Simulation summary

TiWO₄ (Pmmm, no. 47) by PET-OMAD-S (machine-learned potential) (remark: without LO-TO splitting) => highest phonon wavenumber at q = 0 (without LO–TO splitting) 741 cm-1
Sb₂Te₂Se, nanosheet by HSE => electron affinity (EA) 4.0 eV
2H-ScCuO₂ by PBE0 => calculated electronic band gap 4.4 eV [experimental value: ScCuO2 (phase not stated): optical gap = 3.3 eV]
ZnS (P6₃mc, no. 186), +0.8% equibiaxial strain in (0001) by GGA-PBEsol => V/N 19 Å³ per atom [experimental value: unstrained ZnS (16-layer polytype, P63mc): volume = 19.78 Å³/atom (diffraction)]
SnGe₅Se₂Te₄ (Cm, no. 8), under uniaxial strain of +2% in the [001] direction by GGA-PBE => orientationally averaged effective hole mass (harmonic average) 0.231 m₀, energy relative to the unstrained structure 2.093 meV atom⁻¹, uniaxial stress (+ tensile, − compressive) 1.193 GPa
Be₂LiBO₃F₂ (R32, no. 155) by GGA-PBEsol => ρ_calc 2.414 g cm⁻³, mean NN distance 1.569 Å, unit-cell edge length a 4.405 Å, mean distance between the lithium site and the 6 closest atoms 2.572 Å
CaSr₂F₆ (Immm, no. 71), +1.2% equibiaxial strain in (001) by PET-MAD-S 1.6 (machine-learned potential) => V/N 15 Å³ per atom
Co₆HfGe₆ (P6/mmm, no. 191), under uniaxial strain of -2% in the [11-20] direction by GGA-PBEsol => unit-cell edge length a 4.973 Å, lattice constant c 7.717 Å, ρ_calc 9.848 g cm⁻³, mean NN distance 2.424 Å, minimum distance from Ge to its nearest neighbors 2.389 Å, largest Ge–ligand distance in the first coordination shell 2.622 Å
InPd₂Sr₂ (C2/c, no. 15), +4.5% equibiaxial strain in (100) by SevenNet-0 (machine-learned potential) => energy relative to the unstrained structure 16.13 meV atom⁻¹, half-trace of the in-plane stress tensor (compression negative) 2.268 GPa
SnSi₂Ge₃ (I-4m2, no. 119) by AM05 => lowest zone-center optical phonon frequency (negative if imaginary) 63.79 cm-1
NbTiO₄ (Pmma, no. 51), uniaxial ε_[010] = -2.25%, ε_⊥ = 0 by GGA-PBEsol => calculated electronic band gap 0.0 eV
Ag₂TeO₃ (C2/m, no. 12), under uniaxial strain of -2% in the [100] direction by GGA-PBEsol => energy relative to the unstrained structure 0.671 meV atom⁻¹, uniaxial stress (+ tensile, − compressive) -0.547 GPa
LaIrGe3 (I4mm) by GGA-PBEsol => product of resistivity and electron mean free path along the c direction 17.75 10⁻¹⁶ Ω m²
Ag5SnPbO6 (P312) by MACE-MPA-0 (machine-learned potential) => V/N 15 Å³ per atom
PtSnS₂Se₂ (Pm, no. 6) by optB86b-vdW => calculated direct band gap 0.769 eV
Mo₂WSi₆ (C222, no. 21), under uniaxial strain of +2% in the [100] direction by GGA-PBEsol => largest Si–ligand distance in the first coordination shell 2.712 Å, mean transverse strain ε_trans -0.365 %